CdZnSeS [Pmm2], -3% biaxial strain in the (001) plane, other dimensions held
functional: PBE0+D4
calculated band gap Eg: 2.70 eV
experimental value: Cd0.5Zn0.5S0.5Se0.5 (wurtzite, P63mc): band gap 2.45 eV (film, 300 K, optical transmission)

MoSe2Te2W [#187]
functional: DFT-LDA
remark: doubtful: it includes the strain energy of another functional's geometry
E_form: -0.38 eV/atom

SnGeRhVS6, sheet
functional: MACE-MPA-0 (machine-learned potential)
E_form: -0.46 eV/atom

BaF6Sn [#148]
functional: CHGNet 0.3.0 (machine-learned potential)
remark: doubtful: it relaxed to a cell whose proportions differ from the given one's by over 8%
volume: 20.0 A^3/atom

Al2CaHfO6 [#44], +2.4% uniaxial strain along [100]
functional: GW (G0W0 from PBEsol)
calculated direct band gap: 6.225 eV

GeSb2SeTe3, 2D slab
functional: DFT (PBE)
remark: doubtful: the k-points may have missed a band edge, or a crossing of bands
harmonic mean of the directional hole effective masses: 1.742 mₑ

EuO [Fm-3m], -0.5% uniaxial strain along [111]
functional: LAK
volume: 16.7 A^3/atom
experimental value: unstrained EuO (Fm-3m): volume 17.01 Å³/atom (diffraction)

CSi [#156], at 4.5 GPa
functional: MS2
calculated band gap Eg: 2.05 eV
experimental value: CSi (phase not stated) at ambient pressure: band gap 3.26 eV